{"compound": "InGa2AlO6", "space_group": "R3", "method": "PBEsol", "calculated smallest direct gap [eV]": 2.841}
{"compound": "CdHgZnS3", "space_group": "Cm", "method": "GLLB-SC", "calculated smallest direct gap [eV]": 1.654}
{"compound": "trigonal SnGe2S3", "space_group": "P3m1", "method": "PBE0", "remark": "doubtful: the step to a band edge, which was taken from another method's bands, may not hold here", "calculated smallest direct gap [eV]": 0.516}
{"compound": "rutile-type FeF2", "system": "strained +3.38% in shear between [110] and [001]", "method": "HSE06", "calculated smallest direct gap [eV]": 3.762, "largest spin moment on one atom [μB]": 3.451, "experimental value": "unstrained FeF2 (P42/mnm): ordered moment = 4 μB (for Fe, 23 K)"}
{"compound": "cubic perovskite TiPbO3", "method": "LDA", "calculated smallest direct gap [eV]": 1.554}
{"compound": "rhombohedral GaAlIn2O6", "space_group": "R3", "system": "pressure: 12 GPa", "method": "HSE06@PBE", "calculated smallest direct gap [eV]": 4.152}
{"compound": "WN2", "space_group": "P-6m2", "system": "+1% uniaxial strain along [1-100]", "method": "PBE", "calculated smallest direct gap [eV]": 1.411}
{"compound": "monoclinic Te2GeO6", "space_group": "P21/c", "system": "under uniaxial strain of +3% in the [001] direction", "method": "PBE0@PBE", "calculated smallest direct gap [eV]": 6.113}
{"compound": "orthorhombic AlGa2Sb3", "space_group": "Imm2", "system": "under uniaxial strain of +3% in the [100] direction", "method": "LDA", "remark": "doubtful: the gap is so narrow that the bands may be crossed or inverted", "calculated smallest direct gap [eV]": 0.058}
{"compound": "monoclinic In2Cu2SSe3", "space_group": "C2", "system": "(100) plane strained biaxially by +4.5%", "method": "HSE06", "remark": "doubtful: the gap is so narrow that the bands may be crossed or inverted", "calculated smallest direct gap [eV]": 0.157, "experimental value": "CuInSe1.5S0.5 (alloy, I-42d): band gap = 1.1 eV (film, 295 K, optical transmission)"}
{"compound": "monoclinic NaSi", "space_group": "C2/c", "method": "PBE+D3(BJ)", "calculated smallest direct gap [eV]": 1.267}
{"compound": "α-WO3", "space_group": "P4/nmm", "system": "(001) plane strained biaxially by -1%", "method": "r²SCAN", "calculated smallest direct gap [eV]": 0.935, "experimental value": "unstrained WO3 (P21/c): smallest direct gap = 3.5 eV (direct optical gap, photoelectrochemical)"}
{"compound": "cubic Sc2MgS4", "space_group": "Fd-3m", "system": "(001) plane strained biaxially by +3%", "method": "PBEsol", "calculated smallest direct gap [eV]": 1.407, "experimental value": "unstrained Sc2MgS4 (Fd-3m): band gap = 3.0 eV (powder, 300 K, optical)"}
{"compound": "trigonal Ga4TeSe3", "space_group": "P3m1", "method": "PBE+D3", "calculated smallest direct gap [eV]": 0.455}
{"compound": "cubic TiCaO3", "space_group": "Pm-3m", "system": "in the CaZrO3 lattice", "method": "LDA", "calculated smallest direct gap [eV]": 1.971, "experimental value": "unstrained TiCaO3 (orthorhombic perovskite, Pnma): smallest direct gap = 3.5 eV (Gamma-Gamma, approximate)"}
{"compound": "orthorhombic HfGeTi2S8", "space_group": "Pmm2", "method": "HSEsol", "calculated smallest direct gap [eV]": 0.969}
{"compound": "orthorhombic InOBr", "space_group": "Pmmn", "method": "HSE06@PBE", "calculated smallest direct gap [eV]": 3.268}
{"compound": "wurtzite GaAs", "space_group": "P63mc", "method": "HSE03", "calculated smallest direct gap [eV]": 0.867, "experimental value": "GaAs (sphalerite, F-43m): band gap = 1.43 eV (at Γ)"}
{"compound": "cubic BaSnO3", "space_group": "Pm-3m", "system": "-1% uniaxial strain along [001]", "method": "revPBE", "calculated smallest direct gap [eV]": 1.002, "experimental value": "unstrained BaSnO3 (cubic perovskite, Pm-3m): smallest direct gap = 3.1 eV (single crystal, optical transmission)"}
{"compound": "PbO", "space_group": "Pmn21", "system": "+0.8% biaxial strain in the (010) plane", "method": "GLLB-SC", "calculated smallest direct gap [eV]": 3.461, "experimental value": "unstrained PbO (P4/nmm): smallest direct gap = 2.84 eV (300 K, optical absorption)"}
{"compound": "rhombohedral NbTaLi2O6", "space_group": "R-3", "system": "(0001) plane strained biaxially by +0.8%", "method": "HSE06@PBE", "calculated smallest direct gap [eV]": 4.891}
{"compound": "Sb2Se3", "space_group": "C2/c", "system": "at 2 GPa", "method": "PBE+D3(BJ)", "remark": "doubtful: the gap is so narrow that the bands may be crossed or inverted", "calculated smallest direct gap [eV]": 0.392, "experimental value": "Sb2Se3 (phase not stated) at ambient pressure: smallest direct gap = 1.17 eV (polycrystal, stoichiometric)"}
{"compound": "monoclinic ScSbSe2Te", "space_group": "P2/m", "method": "LDA", "calculated smallest direct gap [eV]": 0.897}
{"compound": "tetragonal ZnCdTe2", "space_group": "P-4m2", "method": "HSE06", "calculated smallest direct gap [eV]": 1.550}